According to DFT (LDA), ScGaAl (#187) has a cell volume per atom of 16.9 A^3/atom.

At the LAK level, stannic oxide (#70) shows a cell volume per atom of 13.9 A^3/atom. Experiment gives SnO2 (P42/mnm) a volume of 11.91 Å³/atom (diffraction).

At the PET-OMat-S (machine-learned potential) level, MgCuSn (F-43m) shows a cell volume per atom of 20.2 A^3/atom. Experiment gives it a volume of 20.09 Å³/atom (diffraction).

At the hybrid DFT (HSE06) level, Cu3AgIn (#8) (under 5 GPa pressure) (remark: doubtful: it relaxed to a cell whose proportions differ from the given one's by over 8%) shows a cell volume per atom of 14.4 A^3/atom.

According to MACE-MPA-0 (machine-learned potential), Mg6Ti2NbPb3 (C2/m) has a cell volume per atom of 20.9 A^3/atom.

According to SCAN, YZr2Ni (P4mm) has a cell volume per atom of 21.6 A^3/atom.

According to PET-OMat-S (machine-learned potential), CaAuSb (#186) (-1.2% axial strain in the [1-100] direction) has a cell volume per atom of 25.4 A^3/atom. As measured, unstrained CaAuSb (P63/mmc) has a volume of 23.85 Å³/atom (diffraction).

According to DFT-PBEsol, Al3As2Sb (#119) (+1.5% (110) biaxial strain) has a cell volume per atom of 25.2 A^3/atom.

At the r2SCAN+rVV10 level, aluminium tetraoxycarbide (#36) shows a cell volume per atom of 12.3 A^3/atom. In experiments on it, the volume is 12.46 Å³/atom (diffraction).

According to DFT-PBEsol, GaAl2P3 (#44) (-2% axial strain in the [100] direction) has a cell volume per atom of 20.1 A^3/atom.

At the HSE06+D3(BJ) level, InS (C2/m) shows a cell volume per atom of 25.4 A^3/atom. Measurements on InS (Pnnm) find a volume of 23.29 Å³/atom (diffraction).

At the HISS level, In6P3AsSb2 (P3m1) shows a cell volume per atom of 28.4 A^3/atom.